Simulation summary

RhCo (R-3m) (-3% biaxial strain in the (11-20) plane, other dimensions held) was studied in GGA-PBEsol, where its density of states within about 0.2 eV of the Fermi level equals 1.244 states/eV per atom, its mean Fermi velocity equals 3.632 10⁵ m/s, its spin polarisation near the Fermi level equals -12.02 %, its largest spin moment on one atom equals 1.548 μB, its energy relative to the unstrained cell equals 46.82 meV/atom and its mean in-plane stress, positive in tension equals -21.86 GPa.

Within r2SCAN meta-GGA, NaCl-type SnSe is found to have a shear modulus (Hill average) of 32.23 GPa, a Young's modulus (Hill average) of 80.49 GPa, an elastic constant C11 of 136.3 GPa, an elastic constant C12 of 11.90 GPa, an elastic constant C44 of 20.08 GPa and a Poisson's ratio (Hill average) of 0.249. Measurements on SnSe (Pnma) find a shear modulus of 9.7 GPa (ultrasonic pulse echo). Measurements on SnSe (α, Pnma) find a Young's modulus of 39 GPa and a Poisson's ratio of 0.22.

Within RPBE, Si1 Sn1 (Pmma, No. 51) (+1.5% biaxial strain in the (001) plane, other dimensions held) (remark: doubtful) is found to have a density of states within about 0.2 eV of the Fermi level of 0.059 states/eV per atom.

Within PBE+D3(BJ), wurtzite MgO is found to have a theoretical smallest direct gap of 3.523 eV. In experiments on MgO (Fm-3m), the band gap is 7.8 eV (direct).

Hf1 O4 V1 (Cmmm, No. 65) (+1.6% uniaxial strain along [100]) was studied in GGA-PBEsol, where its volume equals 11 Å³/atom.

wurtzite CdTe was studied in PBEsol0, where its theoretical band gap equals 2.3 eV. As measured, CdTe (P63mc) has a band gap of 1.47 eV (film, UV-Vis absorption).

L10 PtMn was studied in GGA-PBE (remark: doubtful: the run may have ended in a false, metastable or unconverged electronic or spin state), where its volume equals 15 Å³/atom. In the lab, PtMn (P4/mmm) shows a volume of 14.66 Å³/atom (diffraction).

C1 N1 Nb1 Ta1 (Pm, No. 6) (-1% biaxial strain in the (001) plane) was studied in r2SCAN meta-GGA, where its density of states within about 0.2 eV of the Fermi level equals 0.509 states/eV per atom.

Within GGA-PBE, Hf1 O7 Y2 Zr1 (Cm, No. 8) is found to have a mean electron effective mass of 0.74 m_e.

Within GGA-PBE, Fe1 Nb1 O6 Pb2 (P4/mmm, No. 123) (-2.4% biaxial strain in the (001) plane) (remark: not the ground state; doubtful) is found to have an energy relative to the unstrained cell of 13.26 meV/atom.

Ni6GeSi2 (P-62m) was studied in SevenNet-0 (machine-learned potential), where its volume equals 11 Å³/atom.

Within SevenNet-l3i5 (machine-learned potential), Li2 Nb1 O6 Ta1 (P4/m, No. 83) is found to have a formation energy of -2.5 eV/atom.

O6 Si2 Ti1 (C222, No. 21) (at 3 GPa) was studied in HSE06 hybrid DFT, where its theoretical band gap equals 6.0 eV.

Cr4 Li3 O8 (R-3m, No. 166) was studied in PBE+U, where its largest spin moment on one atom equals 2.950 μB.

O3 Si1 Zn1 (Ibam, No. 72) was studied in GGA-PBEsol, where its volume equals 14 Å³/atom. When O3 Si1 Zn1 (C2/c) is measured, the volume is 11.05 Å³/atom (diffraction).

SnGeO4 (I-4m2) (+1.2% uniaxial strain along [001]) was studied in PET-OMAD-S (machine-learned potential), where its lowest optical phonon at the zone centre (negative if imaginary) equals 147.4 cm⁻¹.

Within GGA-PBEsol, C4 Nb1 Ta3 (Cmmm, No. 65) (-3% uniaxial strain along [001]) is found to have a density of states within about 0.2 eV of the Fermi level of 0.330 states/eV per atom.

Within GGA-PBE, CsPbSnCl5 (Fmmm) is found to have a formation energy of -1.4 eV/atom.

O3 Ru1 Ti1 (R3c, No. 161) (at 5 GPa) was studied in GLLB-SC, where its mean electron effective mass equals 1.76 m_e.

Within SevenNet-l3i5 (machine-learned potential), KSbF6 (P42/mcm) is found to have a formation energy of -2.6 eV/atom.

MgZnO2 (R-3m) (+2% biaxial strain in the (0001) plane) was studied in RPBE, where its volume equals 11 Å³/atom.

Within r2SCAN meta-GGA, K2ReI6 (Fm-3m) is found to have a theoretical band gap of 1.3 eV.

Mg2Cd3S4Te (I-4m2) was studied in GGA-PBEsol (remark: doubtful), where its mean electronic relative permittivity equals 5.973 and its long-wavelength refractive index (mean over directions) equals 2.444.

Mo5 Ti1 (P2/m, No. 10) was studied in PET-OMAD-S (machine-learned potential), where its formation energy equals -0.1 eV/atom.